Calculated properties

Compound, Symmetry, measured, Theory, Remark, Second-order elastic constant C33 [GPa], Second-order elastic constant C44 [GPa], Second-order elastic constant C66 [GPa]
dilithium oxide (Li2O), Fm-3m, C44 = 67 GPa, HSE06, -, 220, 62.7, 62.7
CeRhIn5, P4/mmm, "C33 = 141.4 GPa (tetragonal HoCoGa5 type, single crystal, 300 K, resonant ultrasound spectroscopy), C44 = 43.4 GPa (tetragonal HoCoGa5 type, single crystal, 300 K, resonant ultrasound spectroscopy), C66 = 41.8 GPa (tetragonal HoCoGa5 type, single crystal, 300 K, resonant ultrasound spectroscopy)", r2SCAN+D4, -, 136, 46.4, 40.6
ZnSO4·7H2O, P212121, -, rev-vdW-DF2, -, 36.5, 12.2, 19.0
epsilon-FeSi, P213, "C44 = 125.2 GPa (single crystal, 300 K)", HSEsol, -, 339, 144, 144
AlTi4N3, P63/mmc, -, HSE06+D3, -, 449, 202, 183
PbFeO(BO3), Pnma, -, revPBE+D3, D3 may have made this false, 138, 62.8, 30.9
cadmium selenochromite spinel, -, -, r2SCAN+D4, -, 99.2, 37.6, 37.6
alpha-hexaboron monoxide, -, -, HSE06+D3, -, 501, 194, 251